Computed values

When the etch step *OH + *OH → *O + H2O(g) (H2O forming from OH and a neighbouring OH; once the site has reacted with 2 HF) on bare alpha-Al2O3(0001) (1.37 nm² slab cell) is calculated with ωB97M-V//r2SCAN+rVV10 (remark: not checked against measurements; a better way to the gas may need less), the product desorption energy is 1.36 eV.

When the gas-phase dissociation PMe2Ph → PMe2 + Ph is calculated with PBE0-D3(BJ)//ωB97X-D3(BJ) (remark: not checked against measurements), the bond strength (BDE, 0 K) is 3.46 eV.

We ran ωB97M-V/SMD//B3LYP-D4 with 12 explicit outer waters on the binding of the C2H3O2⁻ anion to [Ru(C2H3O2)(H2O)5]²⁺ yielding [Ru(C2H3O2)2(H2O)4]⁺ + H2O in water (ligand, in any protonation state: acetate) (remark: this method missed its lab check; the method's mean absolute error on like measurements is 1.8 log units; a structure keeps a stray imaginary mode) and found that its log10 K_assoc at T = 25 °C is 4.6 and its standard Gibbs energy of reaction (Δ_rG°) at 25 °C is -26.4 kJ/mol.

When the unimolecular decomposition of MgCl(NH2)(g) to Mg(NH2)(g) and Cl(g) is calculated with CCSD(T)//ωB97X-D3(BJ) (remark: not checked against measurements), the bond strength (BDE, 0 K) is 4.86 eV.

When the etch step (*Ge)(*Si)(*SiH)SiH + F2(g) → (*Si)(*SiH)SiHF + *GeF (F2 breaking the Si-Ge back bond; Ge in place of one of the site's Si neighbours) on (2×1) Si(100) with H on every dimer atom, one each (1.18 nm² slab cell) is calculated with RPBE//r2SCAN+rVV10 (remark: not checked against measurements), the reaction energy referenced to the separated reactants is -5.38 eV.

We ran ωB97M-V//ωB97X-D3(BJ) on gaseous CoF2Cl⁺ (sextet, cation of: chlorodifluorocobalt) (remark: the quartet is spin-contaminated, so the true gap may differ much; a ground state's spin is unsure) and found that its E_el(quartet) − E_el(sextet) is 0.05 eV.

When the reaction Cu(cyclo[CCH2CH2CHCHCH2CH2CH])(hfac)* → Cu(hfac)* + cyclo[CCH2CH2CHCHCH2CH2CH]* on Al-terminated θ-CuAl2(001) (hfac: hexafluoroacetylacetonate) is calculated with harmonic transition-state theory on optB88-vdW//rev-vdW-DF2 (remark: the same calculation in rev-vdW-DF2 missed its lab check on barriers; the surface itself rearranges; the saddle has no imaginary mode on a rigid slab), the log10 k_f(200 °C) in s⁻¹ is 2.2, the log10 k_f(300 °C) in s⁻¹ is 4.0 and the log10 k_f(400 °C) in s⁻¹ is 5.3.

When gadolinium replacing hafnium paired with a vacancy of oxygen at the 180-degree domain wall on (010) in polar orthorhombic (Pca21) HfO2 (DW with no tetragonal-mode reversal or polar-layer shift, charge state +1, complex at (0, 0, 0) and (0.25, -0.25, 0.25) of the nonpolar parent, 3-coordinate O site, 53 Å² of DW per complex) is calculated with r2SCAN+rVV10 (remark: not checked against measurements; uncorrected for its images' field, which can attract the wall; the defect changes its form as the wall passes), the magnitude of the defect energy difference between the two domains is 0.093 eV.

When a vacancy of Se beside a vacancy of Se across the layer in free-standing monolayer SnSe (puckered) is calculated with hybrid DFT (HSE06) (remark: such sites, shapes and spins missed their lab check), the total magnetic moment (spin only) in charge state +2 is 0.0 μB, the total magnetic moment (spin only) in charge state +1 is 1 μB, the total magnetic moment (spin only) in charge state 0 is 0.0 μB, the total magnetic moment (spin only) in charge state -1 is 1 μB and the total magnetic moment (spin only) in charge state -2 is 0.0 μB.

We ran LAK on r2SCAN geometries on a Zn atom (bonded to 4 O; 3.13 Å from the defect) at interstitial H (charge -1; as H on metal; nearest metals Zn at 1.6 Å, Zn at 1.7 Å, Zn at 2.7 Å, Zn at 3.0 Å and Zn at 3.0 Å) in In-Ga-Zn oxide (amorphous, 1:3:6 metal atomic ratio) (remark: such values missed their lab check; a learned potential made the glass; usually not the lowest form at this charge) and found that its ⁶⁷Zn C_Q is 12.6 MHz.

When a van der Waals stack of 3 MoSe2 monolayers in AbA/BcB/AbA registry (stacking listed bottom to top, anions in uppercase, symmetric dual-gate doping, electronic temperature 300 K, fixed atomic positions) is calculated with r2SCAN+rVV10 (remark: not checked against measurements), the carrier fraction in layer 1 (counted from the bottom) at 3×10¹³ cm⁻² hole doping is 0.23, the carrier fraction in layer 2 (counted from the bottom) at 3×10¹³ cm⁻² hole doping is 0.54, the carrier fraction in layer 3 (counted from the bottom) at 3×10¹³ cm⁻² hole doping is 0.23, the carrier fraction in layer 1 (counted from the bottom) at 1×10¹³ cm⁻² hole doping is 0.21, the carrier fraction in layer 2 (counted from the bottom) at 1×10¹³ cm⁻² hole doping is 0.59 and the carrier fraction in layer 3 (counted from the bottom) at 1×10¹³ cm⁻² hole doping is 0.21.

When an adlayer of SiF on Ru/Si-terminated CsCl-type RuSi(110) (0.97 nm² cell) is calculated with rev-vdW-DF2 (remark: not checked against measurements; the surface itself rearranges), the adlayer energy of formation normalized per adsorbate, 9.3 adsorbates per nm², reference gases HF, SiH4 and H2 is -1.60 eV, the adlayer energy of formation normalized per adsorbate, 10.3 adsorbates per nm², reference gases HF, SiH4 and H2 is -1.55 eV and the adlayer energy of formation normalized per adsorbate, 12.3 adsorbates per nm², reference gases HF, SiH4 and H2 is -1.35 eV.

When a single Cl atom inserted into amorphous Ta4N5 (in one cell, at the highest saddle of the easiest endless path, with nearby atoms Ta 2.47, N 2.53, N 2.55, Ta 2.55, N 2.58, Ta 2.60, Ta 2.78, N 2.81, Ta 2.81, Ta 2.96 Å away, without zero-point energy) is calculated with PBEsol on rescaled r2SCAN geometries (remark: not checked against measurements; an unconverged hop may be higher; for H in metallic glasses such barriers are mostly above the measured ones; a learned potential made the glass), the E_a,perm (per atom, vs. Cl2 gas) is 2.58 eV.

We ran harmonic transition-state theory on r2SCAN+rVV10//rev-vdW-DF2 on the reaction CH2CCH* → CH2CC* + H* on Mo(111) (remark: the same calculation in rev-vdW-DF2 missed its lab check on barriers) and found that its log10 k_f(200 °C) in s⁻¹ is 8.6, its log10 k_f(300 °C) in s⁻¹ is 9.4, its log10 k_f(400 °C) in s⁻¹ is 10.1 and its common logarithm of the rate constant of the back reaction in s⁻¹ per site, at 300 °C and unit coverages is 4.8.

When the molecular O2 interstitial defect in amorphous InZnO (In/Zn = 1/1) (at a site beside a void where it rests at charge 0 as a triplet O2 molecule, with O bonded to In at 2.39 Å, and O bonded to In at 2.64 Å) is calculated with hybrid DFT (HSE06) (remark: a learned potential made the glass; not checked against measurements, and a related check on crystals missed; one site in one model), the (2-/0) CTL below the CBM is 0.50 eV, the (1-/0) CTL below the CBM is 0.62 eV and the (2-/1-) CTL below the CBM is 0.39 eV.

We ran rev-vdW-DF2//r2SCAN+rVV10 on HF adsorption on hydroxylated hexagonal La2O3(0001), OH coverage 10.0 nm⁻² (adsorbed without dissociation, 0.83/nm²) (remark: not checked against measurements; one of several forms of this termination; the surface is metastable, as it has a lower form; at best metastable, as a reacted form is lower in r2SCAN+rVV10) and found that its E_ad (negative values indicate attraction to the surface) is -1.01 eV.

We ran hybrid DFT (HSE06) on a Ge vacancy (VGe) in diamond-cubic Ge (at the measured lattice, charge -2, spin 1, about C3v symmetry, nucleus: Ge with 4 Ge at 2.45 to 2.46 Å, 4.27 Å from the atom with the most spin, mean of 3 alike) (remark: the ground state is unsure; probably depends on the cell's size; sensitive to the k-mesh) and found that its net spin within the atom's Voronoi cell is 0.023 electrons, its atomic s spin population ρ_s (PAW sphere) is 0.002 electrons and its net p-electron spin within the atom's projector augmented-wave sphere is 0.013 electrons.

When MoSi2-type Zr2Pd (I4/mmm, No. 139) is calculated with DFT (r2SCAN), the lattice parameter a is 3.333 Å and the lattice parameter c is 10.817 Å. As measured, it has a = 3.309, c = 10.892 Å (diffraction).

When the fragmentation of gaseous CH3CHF⁺ to C2H3F⁺ and a neutral H atom (parent molecule: 1-fluoroethyl radical) is calculated with ωB97M-V//ωB97X-D3(BJ) (remark: not checked against measurements), the D(0 K) is 3.86 eV.

We ran rev-vdW-DF2//r2SCAN+rVV10 on the etch step *CuBr + *Br → CuBr2(g) (the Cu is an adatom, and takes Br from the terrace) on Cu(100) with 1.0×10¹⁴ cm⁻² Br adsorbed on the terrace (1.01 nm² slab cell) (remark: not checked against measurements; a higher saddle may lie on the way; its electronic state is in doubt; the open-shell product is less sure) and found that its overall barrier height with desorption, max(E_j − E_i) for state j after state i is 3.38 eV.

We ran DFT (r2SCAN) on polar orthorhombic (Pca21) ZrO2 with Lu on 3.12% of the cation sites and Ta on 3.12% of the cation sites (stress-free, one quasi-random Zr30LuTaO64 cell, uniform polarization reversal through the tetragonal structure) (remark: the same calculation in r2SCAN+rVV10 missed its lab check; real films switch at far lower fields) and found that its E_c,int from the path's maximum slope, forward direction is 10.3 MV/cm and its intrinsic coercive field for backward switching, from the steepest slope of the energy path is 10.3 MV/cm.

When the surface reaction CHCHCHCCH_ads → CHCCHCHC_ads + H_ads on single-crystal Ru(10-11) is calculated with RPBE//rev-vdW-DF2 (remark: not checked against measurements), the energy of reaction with all species adsorbed separately is -0.41 eV.

We ran CCSD(T)//ωB97X-D3(BJ) on the gas-phase dissociative ionization e⁻ + ZrEtCl → ZrEt + Cl⁺ + 2 e⁻ (remark: not checked against measurements; a ground state's spin is unsure) and found that its thermochemical threshold E_th(0 K) is 18.07 eV.

When a Zn atom (neighbours O at 1.92 and 2.00 Å; nearest metal Zn at 2.74 Å; 1.84 Å from the defect) with the most spin in its sphere at an O vacancy (charge +1; the missing O was bonded to 1 Ga and 2 Zn; nearest metals Zn at 1.8 Å, Zn at 2.6 Å, Ga at 3.5 Å, Zn at 3.6 Å and Zn at 3.6 Å) in amorphous InGaZnO4 is calculated with DFT (r2SCAN) (remark: a learned potential made the glass; it may ionize in a larger cell; this form is never the stable one in HSE06), the s contribution to the local spin moment in the PAW sphere is 0.155 electrons, the α minus β p-electron population in the atom's PAW sphere is 0.064 electrons and the n_d↑ − n_d↓ in the atom's PAW sphere is -0.002 electrons.

When GaN (wurtzite), Zn content 12.5% and Hf content 12.5% of cation sites (fully relaxed, single Ga36Zn6Hf6N48 SQS, single domain) is calculated with hybrid DFT (HSE06) (remark: not checked against measurements), the elastic stiffness constant C11 is 315 GPa, the elastic stiffness constant C12 is 135 GPa, the elastic stiffness constant C13 is 111 GPa, the elastic stiffness constant C33 is 289 GPa and the elastic stiffness constant C44 is 85 GPa.

We ran r2SCAN on r2SCAN+rVV10 geometries on an isolated slab with 5 metal-atom layers built from bulk Fm-3m ZrO2 in the (111) orientation (at +1.5% biaxial strain, bare, held to its symmetry) (remark: not checked against measurements) and found that its energy of the bulk counterpart under the same strain above the strain-free bulk P21/c phase is 178.1 meV per cation.

When substitutional P on the Si sublattice at the Σ5 (310)/[001] STGB in fluorite NiSi2 (one solute per 0.92 nm² of boundary area) is calculated with DFT (r2SCAN) (remark: not checked against measurements), the solute binding energy at the most stable site relative to a substitutional site in bulk NiSi2, negative if bound is -0.88 eV.

When a freestanding HfO2 membrane with (111) faces and 3 cation layers, derived from the polar oIII polymorph (Pca2_1) (P ∥ c, 1×2 cell, 1 O²⁻ moved (P− face → P+ face) per 90 Å²) is calculated with one-shot HSE06 on r2SCAN+rVV10 orbitals and geometries (remark: this method missed its lab check; the k-mesh can miss a band edge), the ionization energy (IE) from the bulk VBM at the face with positive polarization charge is 8.24 eV and the ionization energy (IE) from the bulk VBM at the face with negative polarization charge is 8.03 eV.

When one impact of a neutral 8 eV He atom on clean (100)-oriented tungsten surface (incident along the normal, on a line that passes 0.70 Å from W at the top and 1.57 Å from W 1.5 Å below the top, slab at 0 K) is calculated with r2SCAN molecular dynamics (remark: one trajectory, not a mean), the maximum helium penetration past the outermost surface atom (negative if short of it) is -0.98 Å, the smallest projectile–W internuclear distance during the collision is 1.29 Å and the maximum W recoil energy in the slab is 0.34 eV.

We ran DD-RSH-CAM on In incorporated on the Zr sublattice (InZr) in triclinic HfZrO4 (P-1, No. 2) (ordered phase of the alloy) (remark: this method missed its lab check) and found that its (2+/3+) CTL above the VBM is 0.44 eV, its (2+/3+) CTL below the CBM is 6.08 eV, its (1+/2+) CTL above the VBM is 1.28 eV, its (1+/2+) CTL below the CBM is 5.23 eV, its (1-/1+) CTL above the VBM is 1.62 eV and its (1-/1+) CTL below the CBM is 4.90 eV.

We ran ωB97M-V/SMD//B3LYP-D4 on the aqueous cleavage of the Si-C bond of Si(OH)3-CH2OH (a cluster model of a low-k film, as made or after a plasma) by OH⁻ (3 additional explicit H₂O, etchant at 1 mol L⁻¹, associative reaction path) (remark: this method missed its lab check; the change with temperature is unreliable) and found that its ΔG‡ at 80 °C (maximum rise in G from the reactants or any prior minimum) is 114.8 kJ/mol and its base-10 logarithm of the per-bond Eyring rate in s⁻¹ at 80 °C and an etchant concentration of 1 mol L⁻¹ is -4.1.

When Pt incorporated on the Ta sublattice (PtTa) in hexagonal TaSi2 (P6222, No. 180) (element-rich limits at μ_i = μ_i(pure element) or where a vacancy formation energy reaches zero, other compounds neglected) is calculated with DFT (r2SCAN) (remark: not checked against measurements), the Pt impurity formation energy in the Ta-rich limit, referenced to bulk Pt is 2.07 eV and the Pt impurity formation energy in the Si-rich limit, referenced to bulk Pt is 0.69 eV.